According to PBE, the (110) facet of zincblende gallium phosphide (space group No. 216) (d_slab = 7.7 Å) has an electron affinity of 4.05 eV. Experiment gives it an electron affinity of 3.45 eV (single crystal, (110) face, cleaved surface, approximate preliminary value, photoemission).

According to PBE+D3(BJ), a sheet of MgZnBr4 (space group P2/m) (1 layer) has a formation energy of -1.33 eV per atom.

According to PET-MAD-S 1.6 (machine-learned potential), magnesium germanium nitride (space group No. 160) has a bulk modulus of 137 GPa.

At the PBEsol level, Ba2CaOsO6 (barium calcium osmium oxide) (space group No. 225) (remark: not the ground state) shows a density of states within about 0.4 eV of the Fermi level of 0.428 states/eV per atom, a spin polarisation near the Fermi level of 47.31 % and a largest spin moment on one atom of 1.098 μB.

At the TASK level, P2-sodium cobalt oxide shows a theoretical widest gap near the Fermi level of 1.639 eV and a theoretical gap between filled and empty levels of 1.639 eV.

According to PBEsol, ordered In0.6Ga0.4P0.8As0.2 (space group No. 44) has a volume of 23.7 Å³ per atom.

At the PBEsol level, the (110) facet of anatase hafnia (d_slab = 4.2 Å) shows an ionization potential of 5.34 eV.

At the rev-vdW-DF2 level, a sheet of Hf2TiS3Se3 (space group Cm) (1 layer) shows an ionization potential of 5.75 eV.

At the RPBE level, the (010) facet of ZrNb3 intermetallic (space group No. 65) (d_slab = 9.6 Å) shows a work function of 3.66 eV.

According to PBE, PdPt3GeSi3 (space group Pm) (remark: doubtful: it includes the strain energy of another functional's geometry) has an energy of mixing from Pt4GeSi3 and Pd4GeSi3 in the Pm structure of -13.98 meV/atom.

According to SCAN, Hf3NbN4 (space group Pm-3m) has a density of states within about 0.4 eV of the Fermi level of 0.362 states/eV per atom.

According to PBEsol, Va_Hf[0] in HfTaNb2N4 (hafnium tantalum niobium nitride) (space group No. 25) (32-atom supercell) has a density of states within about 0.4 eV of the Fermi level of 0.300 states/eV per atom.

According to PBE, Sb_Bi[0] (site 1 of 3) in a sheet of Bi3SbTe6 (20-atom supercell) has an electron affinity of 4.50 eV.

At the PET-OMat-S (machine-learned potential) level, CGeSi10Sn8 (space group No. 1) shows a transverse speed of sound in a polycrystal of 2.758 km/s and an elastic Debye temperature of 313.9 K.

At the PBE level, hexagonal close-packed rhenium shows a density of states within about 0.2 eV of the Fermi level of 0.787 states/eV per atom.

According to GLLB-SC, a neutral Ca interstitial in CaF2 (space group Fm-3m) (24-atom cell) has a theoretical widest gap near the Fermi level of 7.702 eV and a theoretical gap between filled and empty levels of 2.160 eV. When undoped CaF2 (Fm-3m) is measured, the band gap is 12.2 eV.

According to optB88-vdW, the (010) facet of TiPdSi2 (titanium palladium silicide) (space group No. 26) (d_slab = 9.5 Å) has a work function of 4.67 eV.

At the MACE-MPA-0 (machine-learned potential) level, Va_B[0] in dinickel boride (space group No. 140) (Ni-rich limit, 24-atom supercell) shows a formation energy of 0.29 eV.

At the PBEsol level, Sn substituting for Ge (site 1 of 2) in PtPd3Ge2Si2 (space group Pm) (12.5% Sn) shows a density of states within about 0.4 eV of the Fermi level of 0.276 states/eV per atom.

According to LDA, ordered GaTe0.5Se0.5 (space group No. 186) has a theoretical widest gap near the Fermi level of 0.371 eV and a theoretical gap between filled and empty levels of 0.371 eV. Measurements on GaTe0.5Se0.5 (alloy, monoclinic, C2/m) find a band gap of 1.8 eV (nanostructure, photoluminescence).

At the HSE06 level, Ge_Si[0] (next to 1 Ge and 3 Si) in ordered Sn0.3Ge0.4Si0.3 (space group No. 8) (30-atom supercell) shows a theoretical gap between filled and empty levels of 0.063 eV.

According to PET-OMat-S (machine-learned potential), AuCuSb2 (gold copper antimonide) (space group No. 164) (remark: without LO-TO splitting) has a highest zone-center phonon frequency of 178 cm⁻¹.

At the rVV10 level, Va_Sb[0] (site 2 of 2) in Bi2GeSb2Te7 (space group No. 156) (36-atom supercell) shows a mean outward shift of the defect site's first shell of neighbours of -0.025 Å and a largest shift of a host atom of 0.216 Å.

According to PBE+D3(BJ), Ge_Ga (site 4 of 4) in ordered In0.5Ga0.5Se (space group No. 156) (25% Ge substitution) (remark: doubtful) has a net spin moment of the cell of 0.083 μB and a largest spin moment on one atom of 0.018 μB.

According to HSE06@PBE, InAlO3 (indium aluminum oxide) (space group No. 12) has a theoretical band gap of 3.99 eV.

According to r2SCAN+D3(BJ)-ATM, the (110) facet of ordered Sc0.5In0.5N (space group No. 123) (d_slab = 6.9 Å) has an ionization potential of 3.81 eV.

According to PBE+D3, the (010) facet of Lu2InAl2As (lutetium indium aluminum arsenide) (space group No. 38) (d_slab = 6.3 Å) has a work function of 3.94 eV.

At the PBE level, the (11-20) facet of CoNiSi4 (cobalt nickel silicide) (space group No. 166) (d_slab = 5.6 Å) (remark: doubtful: it includes the strain energy of another functional's geometry) shows a surface energy of 1.64 J/m².

At the MACE-MPA-0 (machine-learned potential) level, the (11-20) surface of layered LiTiO2 (space group R-3m) (8.6 Å film) shows a surface energy of 1.16 J/m².

According to PBEsol, the (10-10) surface of CdS (space group P63/mmc) (9.9 Å film) has a surface energy of 0.55 J/m².

According to PBEsol, the (10-10) facet of molybdenum mononitride (space group No. 194) (d_slab = 9.8 Å) has a work function of 4.83 eV. In the lab, MoN (phase not stated) shows a work function of 5.33 eV (capacitor top electrode material).

At the PBEsol level, the (10-10) surface of Ga5AlN6 (space group P31m) (14.3 Å film) shows a surface energy of 1.88 J/m².